Calculated properties

Crystal	Symmetry	System	Functional	Remark	Result	measured
L12 Fe3Ga	-	+3% shear strain between [001] and [110]	r2SCAN+SOC	-	DOS near E_F (about ±0.2 eV) 0.414 states/eV per atom; maximum spin magnetic moment on a single atom 2.552 Bohr magnetons; largest single-atom μ_orb (magnitude) 0.048 Bohr magnetons	unstrained Fe3Ga (Fm-3m): ordered moment = 2.18 μB (for Fe, 298 K, site D)
GaGeMn	P4/nmm	-3.6% biaxial strain in the (100) plane	PET-OMat-S (machine-learned potential)	-	volume per atom 14.6 Å³/atom	-
LiTl	Pm-3m	-	DFT-PBEsol	-	B_0 33 GPa	-
Sr2PdPtGe6	Amm2	-	DFT-r2SCAN	-	DOS near E_F (about ±0.2 eV) 0.354 states/eV per atom	-
GaAlNP	P2221	-	PET-OMAD-S (machine-learned potential)	-	volume per atom 15.1 Å³/atom	-
HfSSe3Sn	Cm	-	rVV10	doubtful: it relaxed to a cell whose proportions differ from the given one's by over 8%	volume per atom 25.8 Å³/atom	-
Ge2LaNi2	I4/mmm	-	DFT-HSE06	-	theoretical band gap 0.00 eV	band gap = 0 eV (a metal, no gap)
O6Ti2Zr	Cm	at 7.5 GPa	DFT-HSE06	-	theoretical lowest direct bandgap 4.804 eV	-
CdBeSSe	Pmn21	-	DFT-PBEsol	-	B_0 68 GPa	-
Al7N8Sc	P3m1	-	HSE06+BSE	-	ground-state direct-exciton binding energy 0.448 eV; excitation energy of the lowest-lying bright excitonic state 3.817 eV; real part of the complex refractive index at 589 nm with excitonic effects 2.252	-
SiV	P2_13	on the lattice of WSi	DFT-r2SCAN	-	DOS near E_F (about ±0.2 eV) 0.501 states/eV per atom	-
Ru2TaTi	Fm-3m	-	DFT-PBEsol	without LO-TO splitting	maximum zone-center phonon frequency (no LO-TO splitting) 219 cm^-1	-